[PW91] tetragonal carbon dioxide (P4₂/mnm, No. 136): cell volume per atom = 10 Å³ per atom [measured: CO2 (Pa-3): volume = 14.82 Å³/atom (150 K, diffraction)]
[CHGNet 0.3.0 (machine-learned potential)] NaMnO2 (P-1): cell volume per atom = 11 Å³ per atom [measured: NaMnO2 (C2/m): volume = 10.70 Å³/atom (diffraction)]